DFT results

- AuIn2Ni3 (#187), neutral indium-on-nickel antisite (In_Ni), 36-atom cell: r2SCAN+rVV10 density of electronic states g(E) within roughly 0.4 eV on either side of the Fermi level 0.541 states/eV per atom
- IrO8Ti2W (#35), fluorine-for-oxygen substitution (F_O) (site 2 of 4), 12.5% F: BLYP density of electronic states g(E) within roughly 0.4 eV on either side of the Fermi level 0.448 states/eV per atom
- r-Al2Ti: SCAN density of electronic states g(E) within roughly 0.4 eV on either side of the Fermi level 0.425 states/eV per atom
- Mn2Ti3Zr (#123), cobalt-for-manganese substitution (Co_Mn), 25% Co: HSE06 density of electronic states g(E) within roughly 0.4 eV on either side of the Fermi level 0.510 states/eV per atom
- Zr5ZnSn3 (P63/mcm), Au substituting for Zn, 1 in 4: HSE06 density of electronic states g(E) within roughly 0.4 eV on either side of the Fermi level 0.583 states/eV per atom
- CMo6N3Ti2 (#5), phosphorus-for-nitrogen substitution (P_N) (next to 6 Mo), 1 in 9: LDA density of electronic states g(E) within roughly 0.4 eV on either side of the Fermi level 0.510 states/eV per atom
- Mo3S4Se4Ta (#1), arsenic-for-selenium substitution (As_Se) (site 3 of 4), 1 in 8: BEEF-vdW density of electronic states g(E) within roughly 0.4 eV on either side of the Fermi level 0.449 states/eV per atom
- GaRu4Sc5 (#123), neutral scandium vacancy (V_Sc) (site 3 of 3), 40-atom cell: PBEsol density of electronic states g(E) within roughly 0.4 eV on either side of the Fermi level 0.756 states/eV per atom
- cubic Laves phase Co2Ti, germanium-for-titanium substitution (Ge_Ti), 1 in 8: LDA density of electronic states g(E) within roughly 0.4 eV on either side of the Fermi level 1.335 states/eV per atom, total magnetization of the cell 0.000 μB, largest on-site spin moment 0.000 μB
- Au13Pt2 (#2), neutral oxygen in an interstitial position (O_i), 30-atom cell: TASK density of electronic states g(E) within roughly 0.4 eV on either side of the Fermi level 0.301 states/eV per atom
- V2MoCr (P4/mmm), neutral V vacancy, 32-atom cell: N12 density of electronic states g(E) within roughly 0.4 eV on either side of the Fermi level 0.994 states/eV per atom
- La3O3Sn (#2), selenium-for-oxygen substitution (Se_O) (site 3 of 3), 1 in 12: PBEsol (remark: doubtful) density of electronic states g(E) within roughly 0.4 eV on either side of the Fermi level 0.238 states/eV per atom
- rock-salt InP (Fm-3m), Mg substituting for In, 1 in 16: r2SCAN density of electronic states g(E) within roughly 0.4 eV on either side of the Fermi level 0.475 states/eV per atom
- GePdPt (#186), arsenic-for-germanium substitution (As_Ge), 1 in 12: HSE06 density of electronic states g(E) within roughly 0.4 eV on either side of the Fermi level 0.258 states/eV per atom
- L10 AlTi, silicon-for-titanium substitution (Si_Ti), 1 in 16: HSE06 density of electronic states g(E) within roughly 0.4 eV on either side of the Fermi level 0.529 states/eV per atom
- PoY (#225): HSE06 density of electronic states g(E) within roughly 0.4 eV on either side of the Fermi level 0.618 states/eV per atom
- InZr3 (#139), neutral zirconium vacancy (V_Zr) (site 2 of 2), 36-atom cell: r2SCAN density of electronic states g(E) within roughly 0.4 eV on either side of the Fermi level 0.930 states/eV per atom
- AlB2-type B2Nb (#191), iron-for-niobium substitution (Fe_Nb), 1 in 8: optPBE-vdW (remark: doubtful: this method may have relaxed the cell to another structure than the given one) density of electronic states g(E) within roughly 0.4 eV on either side of the Fermi level 0.359 states/eV per atom, spin polarisation of the electronic states near the Fermi level -4.60 %, total magnetization of the cell 1.567 μB, largest on-site spin moment 1.634 μB
- AlIn3Y12 (#123), zinc-for-indium substitution (Zn_In) (site 2 of 2), 1 in 6: HSE06 density of electronic states g(E) within roughly 0.4 eV on either side of the Fermi level 1.049 states/eV per atom
- MoSi8V2W (#10), hafnium-for-vanadium substitution (Hf_V) (site 2 of 2), 1 in 4: r2SCAN density of electronic states g(E) within roughly 0.4 eV on either side of the Fermi level 0.285 states/eV per atom
- Cu4O3 (#141): SOGGA density of electronic states g(E) within roughly 0.4 eV on either side of the Fermi level 0.452 states/eV per atom, spin polarisation of the electronic states near the Fermi level 4.35 %, largest on-site spin moment 0.251 μB; vs experiment: ordered moment = 0.46 μB (for Cu, on Cu²⁺, the only magnetic site, by neutron diffraction, on a natural single crystal)
- Fe2MnNi5Pt2 (#99): r2SCAN density of electronic states g(E) within roughly 0.4 eV on either side of the Fermi level 0.881 states/eV per atom, spin polarisation of the electronic states near the Fermi level -53.29 %, largest on-site spin moment 3.637 μB
- Y3InO (P63/mmc), La substituting for Y, 8.33% La: PBEsol density of electronic states g(E) within roughly 0.4 eV on either side of the Fermi level 0.820 states/eV per atom
- CaAg2 (Imma): HSE12 density of electronic states g(E) within roughly 0.4 eV on either side of the Fermi level 0.333 states/eV per atom